Calculated properties

Ti-Mn-Be compound TiMnBe$_{4}$ [F$\bar{4}$3m], (110)-oriented surface by r²SCAN -> WF 4.64 eV
Nb$_{2}$WB$_{2}$ (niobium tungsten boride) [P4/mbm], (211)-oriented surface by r²SCAN -> WF 4.15 eV
Zr2NiAl3 [R-3m], (01-15) surface by r²SCAN -> WF 3.93 eV
Ta-Pt-Be compound TaPt$_{2}$Be [P4/mmm], (101)-oriented surface by r²SCAN -> WF 4.84 eV
Sr-Cu-Ga compound SrCu$_{2}$Ga [R$\bar{3}$m], (10$\bar{1}$7)-oriented surface by PBEsol -> WF 3.23 eV
rock-salt ScSb(100) surface by r2SCAN+rVV10 -> WF 4.36 eV
Gd$_{3}$AlO (gadolinium aluminum oxide) [Pm$\bar{3}$m], (111)-oriented surface by r2SCAN+rVV10 -> WF 3.64 eV
Tm$_{3}$N$_{2}$ (thulium nitride) [P$\bar{3}$m1], (10$\bar{1}$3)-oriented surface by r2SCAN+D4 -> WF 2.68 eV
Tb-Y-Pd compound TbY$_{2}$Pd [Pnma], (110)-oriented surface by r²SCAN -> WF 3.34 eV
FeSi$_{2}$ (iron silicide) [P4/mmm], (110)-oriented surface by r²SCAN -> WF 4.96 eV; vs experimental value: FeSi2 (Cmce): work function = 4.7 eV (film, ultraviolet photoelectron spectroscopy)
Nb$_{2}$C (niobium carbide) [Pnma], (001)-oriented surface by r²SCAN -> WF 3.68 eV
Hf$_{2}$CuGe$_{2}$ (hafnium copper germanide) [C2/m], (100)-oriented surface by r²SCAN -> WF 4.10 eV
Mg-Ag-Ga compound Mg$_{3}$Ag$_{4}$Ga [R$\bar{3}$m], (01$\bar{1}$5)-oriented surface by r²SCAN -> WF 4.01 eV
Sc-Ti-Pt compound Sc$_{2}$TiPt$_{3}$ [Immm], (114)-oriented surface by r²SCAN -> WF 3.85 eV
ThWSi$_{2}$ (thorium tungsten silicide) [Pnma], (010)-oriented surface by r2SCAN+rVV10 -> WF 3.68 eV
rock-salt TaC(100) surface [Fm$\bar{3}$m] by r²SCAN -> WF 3.59 eV; vs experimental value: TaC (Fm-3m): work function = 3.7 eV (in vacuum, approximate)
Ba$_{3}$N (barium nitride) [P6$_{3}$/mcm], (11$\bar{2}$0)-oriented surface by r2SCAN+rVV10 -> WF 2.47 eV
La-Bi compound LaBi [Fm$\bar{3}$m], (100)-oriented surface by r²SCAN -> WF 3.77 eV
orthorhombic SnTi$_{3}$(041) surface by r²SCAN -> WF 4.10 eV
ZrZn [Pm-3m], (111) surface by r²SCAN -> WF 3.90 eV
MnVTe$_{3}$ (manganese vanadium telluride) [R$\bar{3}$], (11$\bar{2}$6)-oriented surface by r2SCAN+rVV10 -> WF 5.08 eV
Ta$_{5}$Ge$_{3}$B(0001) surface [P6$_{3}$/mcm] by r²SCAN -> WF 3.72 eV
Fe-Co compound Fe$_{4}$Co$_{5}$ [I4/mmm], (001)-oriented surface by r²SCAN -> WF 4.04 eV
Y$_{3}$Se$_{2}$ (yttrium selenide) [R$\bar{3}$m], (01$\bar{1}$8)-oriented surface by r²SCAN -> WF 2.96 eV
RhAlSi (rhodium aluminum silicide) [P2$_{1}$/m], (100)-oriented surface by r²SCAN -> WF 4.58 eV
Li-Al compound LiAl$_{5}$ [P6/mmm], (11$\bar{2}$1)-oriented surface by r2SCAN+rVV10 -> WF 4.16 eV
YGeTe$_{3}$(001) surface [P2$_{1}$/m] by r²SCAN -> WF 5.54 eV
Ti$_{3}$SiC$_{2}$ MAX phase(10$\bar{1}$0) surface by r²SCAN -> WF 4.01 eV; vs experimental value: Ti3SiC2 (P63/mmc): work function = 5.07 eV
Y2BC2 [I4/mmm], (110) surface by r2SCAN+rVV10 -> WF 2.61 eV
MoCoB$_{2}$ (molybdenum cobalt boride) [Pnma], (001)-oriented surface, no spin by r²SCAN -> WF 4.99 eV
LaRhAs (lanthanum rhodium arsenide) [I4$_{1}$md], (110)-oriented surface by r²SCAN -> WF 3.55 eV
Ti6GaC [R-3], (11-20) surface by r²SCAN -> WF 3.46 eV